First-principles data

Calculations on Pb₃SSe₂ (space group C2/m) (+2.4% biaxial strain in the (001) plane) with r2SCAN meta-GGA yield an a-axis lattice constant of 7.661 Å, a lattice parameter b of 13.27 Å, a lattice constant c of 4.281 Å, a mass density of 7.705 g/cm³, a nearest-neighbor distance averaged over all atoms of 3.051 Å and a shortest Se–neighbor distance in the first coordination shell of 3.083 Å.
Calculations on PbCdSc₄ (space group P6̄m2) (+3% uniaxial strain along [1-100]) with PET-MAD-S 1.6 (machine-learned potential) yield a mean atomic volume of 23 Å³ per atom.
Calculations on Mg₃P₂ (space group P3̄m1) with DFT (PBEsol) yield a theoretical E_g^dir of 1.757 eV. In the lab, Mg3P2 (Ia-3) shows a band gap of 1.6 eV (approximate value).
With DFT (PBE), we obtain for SnCsClIBr (space group P4/mmm) (+2.4% uniaxial strain along [100], other dimensions held) a theoretical bandgap of 0.5 eV.
With PBE+D4, we obtain for InAu3Se2 (space group Pmmm) (remark: doubtful: the k-mesh, or the interpolation on it, may be too coarse) a density of states N(E) averaged over approximately E_F ± 0.2 eV of 0.353 states/eV per atom.
With DFT (PBE), we obtain for In4N3Cl3 (space group Cm) (-1% biaxial strain in the (001) plane) a mean atomic volume of 22 Å³ per atom.
Calculations on Fe (space group Fd3̄m) with DFT (PBE) yield a mean atomic volume of 12 Å³ per atom. Experiment gives Fe (Im-3m) a volume of 11.78 Å³/atom (diffraction).
Calculations on InBa₂PO₆ (space group P4/mmm) with PET-OMat-S (machine-learned potential) yield a bulk elastic modulus of 106 GPa.